DFT results

Hf2Sn [Cmmm, No. 65] / HISS+SOC / density of states within about 0.2 eV of the Fermi energy 0.509 states/eV per atom
La6FeRuBi2 [R3m] / PET-OMat-S (machine-learned potential) / mean atomic volume 31.3 Å³ per atom
Tl2SnHg2Te4 [C2/m, No. 12] / hybrid DFT (HSE06) / calculated band gap 0.63 eV
MgAlGaSnAs4 [I-4, No. 82], at 1 GPa / DFT (PBEsol) / calculated lowest direct band-gap energy E_dir 0.781 eV
IrNiCuAl3 [P4mm] / vdW-DF2 / bulk modulus 138 GPa
SrAl2Te4 [I422, No. 97], -0.75% biaxial strain in the (001) plane / r2SCAN-L / mean atomic volume 33.1 Å³ per atom
Ba2AgCuTe2F2 [P-4m2, No. 115], at 4 GPa / M06-2X / calculated lowest direct band-gap energy E_dir 5.077 eV
WTi2O6 [C2, No. 5] / PBEsol+SOC / max. atomic spin moment ms 0.475 Bohr magnetons / maximum absolute local orbital moment 0.048 Bohr magnetons
SrHfNb2O8 [P-3m1, No. 164] / hybrid DFT (HSE06) / calculated lowest direct band-gap energy E_dir 5.936 eV
LaCuSe2 [R-3m, No. 166] / SCAN (remark: doubtful: it includes the strain energy of another functional's geometry) / ΔHf -1.32 eV/atom
Li2SnO3 [Cmc21, No. 36] / DFT (r2SCAN) / electron effective mass m* 0.48 m_0
AuLi [P213, No. 198] / SG4 / mean atomic volume 14.8 Å³ per atom
InGeSb [R-3m, No. 166] / PET-OMAD-S (machine-learned potential) (remark: without LO-TO splitting) / highest-frequency Γ mode without LO–TO splitting 212 1/cm
CaMgZn2Al [I-4m2, No. 119] / DFT (r2SCAN) / room-temperature resistivity 10.5 μΩ cm
Ti2WIn [P4/mmm, No. 123], +3% uniaxial strain along [110] / HSE03+SOC / density of states within about 0.2 eV of the Fermi energy 0.488 states/eV per atom / Fermi velocity averaged over the Fermi surface 3.988 10⁵ m/s / energy difference ΔE with respect to the unstrained lattice 10.14 meV atom⁻¹ / longitudinal stress in uniaxial tension (+) or compression (−) 6.223 GPa
Cr6O [P-31m, No. 162] / DFT (LDA) / lowest q = 0 optical phonon frequency ν_opt (minus sign if imaginary) 113.0 1/cm
Sc6Sn2C [Fm-3m], on the lattice of Sc6Sn2O / hybrid DFT (HSE06) / density of states within about 0.2 eV of the Fermi energy 0.831 states/eV per atom
Ba2TaO4 [I4/mmm, No. 139] / BLYP / density of states within about 0.2 eV of the Fermi energy 0.393 states/eV per atom
TlInBi2S4 [R-3m, No. 166], 1 + 1 superlattice / PET-OMat-S (machine-learned potential) / C44 23.89 GPa / Poisson's ratio (Hill) 0.312 / aggregate compressional wave velocity VP 3.222 km/s / transverse acoustic velocity vT in polycrystalline form 1.685 km/s / Debye temperature ΘD from the average sound velocity 186.6 K
NbW3Mo2C3 [P3m1, No. 156] / DFT (PBEsol) / bulk modulus 303 GPa
Zr2InN MAX phase, +1.5% biaxial strain in the (0001) plane / DFT (PBEsol) / density of states within about 0.2 eV of the Fermi energy 0.435 states/eV per atom / energy difference ΔE with respect to the unstrained lattice 5.379 meV atom⁻¹ / average in-plane stress (σxx + σyy)/2 (tensile > 0) 3.389 GPa
SnMoS3Te [P3m1, No. 156] / r2SCAN+D3(BJ) / mean atomic volume 23.2 Å³ per atom
In5Ga2P7 [I-4m2, No. 119], on the lattice of In5Ga2As7 / DFT (r2SCAN) / nearest-neighbor distance averaged over all atoms 2.574 Å / mean bond length between the P site and its 4 nearest neighbours 2.593 Å
Zr4Cd [I4/mmm, No. 139] / DFT (PBEsol) / density of states within about 0.2 eV of the Fermi energy 0.886 states/eV per atom / Hill shear modulus 38.12 GPa / isotropic Young's modulus in the Voigt–Reuss–Hill (VRH) scheme 101.0 GPa / C11 152.4 GPa / C12 49.07 GPa / C13 82.76 GPa
Ti2PtPdIn2 [P-6m2] / DFT (r2SCAN) / mean atomic volume 17.3 Å³ per atom
Zn5STe4 [R3m] / rev-vdW-DF2 / orientationally averaged effective hole mass (harmonic average) 0.178 m_0
Ir3Cu [R-3m, No. 166], on the lattice of Ir3Pt / DFT (PBEsol) / nearest-neighbor distance averaged over all atoms 2.718 Å / mean bond length between the Cu site and its 12 nearest neighbours 2.721 Å
Fe2P-type BaI2 / PET-MAD-S 1.6 (machine-learned potential) / mean atomic volume 42.3 Å³ per atom [experiment: BaI2 (Pnma): volume = 42.18 Å³/atom (diffraction)]
Ag3AuSe2 [R32, No. 155] / DFT (r2SCAN) / density 7.306 g cm⁻³ / nearest-neighbor distance averaged over all atoms 2.483 Å / a 7.843 Å / c-axis length 8.683 Å / mean bond length between the Se site and its 4 nearest neighbours 2.515 Å [experiment: Ag3AuSe2 (fischesserite, I4132): density = 9.05 g/cm³ (calculated from X-ray cell)]
Pd3MoSe5 [R3, No. 146] / DFT (PBEsol) / calculated band gap 0.00 eV
Al8As7N [F-43m, No. 216] / DFT (PBEsol) / calculated band gap 0.00 eV
K2TlAsBr6 [R3] / DFT (r2SCAN) / lowest q = 0 optical phonon frequency ν_opt (minus sign if imaginary) 34.16 1/cm / average high-frequency dielectric constant 4.259 / direction-averaged n(0) 2.064